Simulation summary

BiCuOSe in P4/nmm by DFT-LDA → bulk modulus B0 96 GPa [lab value: bulk modulus = 83 GPa (powder, synchrotron XRD in diamond anvil cell)]
ZrSiO₄ in I4₁/amd by vdW-DF-cx → bulk modulus B0 220 GPa [lab value: bulk modulus = 233.3 GPa (zircon, 293 K, resonant ultrasound spectroscopy)]